{"formula": "MgS2Zn", "sg": "P-4m2", "xc": "MACE-MPA-0 (machine-learned potential)", "average volume per atom [Å^3/atom]": 22}
{"formula": "As2BaHgSr", "sg": "P3m1", "xc": "SevenNet-l3i5 (machine-learned potential)", "average volume per atom [Å^3/atom]": 32}
{"formula": "La3LuO6", "sg": "R-3", "xc": "MACE-MPA-0 (machine-learned potential)", "average volume per atom [Å^3/atom]": 17}
{"formula": "InGaAlAs3", "sg": "Imm2", "xc": "MACE-MPA-0 (machine-learned potential)", "average volume per atom [Å^3/atom]": 25}
{"formula": "Mo2OP2", "sg": "R-3m", "xc": "LDA", "average volume per atom [Å^3/atom]": 17}
{"formula": "GeTeZr", "sg": "P4/nmm", "xc": "MACE-MPA-0 (machine-learned potential)", "average volume per atom [Å^3/atom]": 22, "observed": "volume = 21.42 Å³/atom (diffraction)"}
{"formula": "As3Ga4P", "sg": "P-43m", "xc": "PBE", "average volume per atom [Å^3/atom]": 23}
{"formula": "scheelite-type LuO4V", "xc": "PBE+U", "average volume per atom [Å^3/atom]": 12, "observed": "LuO4V (I41/amd): volume = 12.80 Å³/atom (298 K, diffraction)"}
{"formula": "zinc-blende GaAs", "sg": "F-43m", "xc": "SevenNet-0 (machine-learned potential)", "average volume per atom [Å^3/atom]": 24, "observed": "volume = 22.59 Å³/atom (diffraction)"}
{"formula": "Li2NbO6Ta", "sg": "C2", "xc": "MACE-MPA-0 (machine-learned potential)", "average volume per atom [Å^3/atom]": 13}
{"formula": "InGaSSe", "sg": "R3m", "xc": "PBE+D3(BJ)", "average volume per atom [Å^3/atom]": 25}
{"formula": "Ag3Au2In2Pd3", "sg": "Pm", "xc": "PBEsol", "average volume per atom [Å^3/atom]": 17}
{"formula": "3C-CSi", "xc": "PBE+D3(BJ)", "average volume per atom [Å^3/atom]": 10, "observed": "volume = 10.35 Å³/atom (diffraction)"}
{"formula": "AgCu3O2", "sg": "R-3m", "xc": "MACE-MPA-0 (machine-learned potential)", "average volume per atom [Å^3/atom]": 15}
{"formula": "Al2NP", "sg": "P3m1", "xc": "PBE+D3(BJ)", "average volume per atom [Å^3/atom]": 15}
{"formula": "O6Sr2TiZr", "sg": "Fm-3m", "xc": "PBE", "average volume per atom [Å^3/atom]": 13}
{"formula": "Au4CuInNi6", "sg": "Pmm2", "xc": "PET-OMat-S (machine-learned potential)", "average volume per atom [Å^3/atom]": 16}
{"formula": "Zr3Ti5N4", "sg": "Amm2", "xc": "PET-OMat-S (machine-learned potential)", "average volume per atom [Å^3/atom]": 14}
{"formula": "KBr", "sg": "Pm-3m", "xc": "PBEsol", "average volume per atom [Å^3/atom]": 30, "observed": "KBr (Fm-3m): volume = 35.69 Å³/atom (diffraction)"}
{"formula": "FeCoPdNi", "sg": "Pm", "xc": "EAM (force field)", "remark": "doubtful: it relaxed to a cell whose proportions differ from the given one's by over 8%", "average volume per atom [Å^3/atom]": 12}
{"formula": "AlB2-type B2Ti", "xc": "SevenNet-0 (machine-learned potential)", "average volume per atom [Å^3/atom]": 9, "observed": "volume = 8.55 Å³/atom (diffraction)"}
{"formula": "Co6NiPdSi8", "sg": "R3", "xc": "PBEsol", "average volume per atom [Å^3/atom]": 11}
{"formula": "NbO2", "sg": "C2/m", "xc": "PBEsol", "average volume per atom [Å^3/atom]": 13, "observed": "NbO2 (I41/a): volume = 11.68 Å³/atom (diffraction)"}
{"formula": "HfO4Ti", "sg": "I-4m2", "xc": "PBEsol", "average volume per atom [Å^3/atom]": 13}
{"formula": "Mg3N6SiSn2", "sg": "P31m", "xc": "PBE", "average volume per atom [Å^3/atom]": 13}
{"formula": "face-centered cubic Zr", "xc": "PBE", "average volume per atom [Å^3/atom]": 23, "observed": "Zr (Im-3m): volume = 23.72 Å³/atom (diffraction)"}
{"formula": "graphite (C)", "sg": "P6_3/mmc", "xc": "rev-vdW-DF2", "average volume per atom [Å^3/atom]": 9, "observed": "volume = 8.82 Å³/atom (diffraction)"}
{"formula": "Co2MnPd", "sg": "P4mm", "xc": "PET-OMat-S (machine-learned potential)", "average volume per atom [Å^3/atom]": 13}
{"formula": "antiferrodistortive O3SrTi", "xc": "PET-MAD-S 1.6 (machine-learned potential)", "average volume per atom [Å^3/atom]": 12, "observed": "volume = 11.84 Å³/atom (diffraction)"}
{"formula": "CuRuTi2", "sg": "P4/mmm", "xc": "MACE-MPA-0 (machine-learned potential)", "average volume per atom [Å^3/atom]": 14}
{"formula": "zinc-blende HgTe", "xc": "Stillinger-Weber (force field)", "average volume per atom [Å^3/atom]": 34, "observed": "volume = 33.85 Å³/atom (diffraction)"}
{"formula": "NiO", "sg": "P4_2/mmc", "xc": "rigid-ion Morse (force field)", "average volume per atom [Å^3/atom]": 12, "observed": "NiO (Fm-3m): volume = 9.08 Å³/atom (diffraction)"}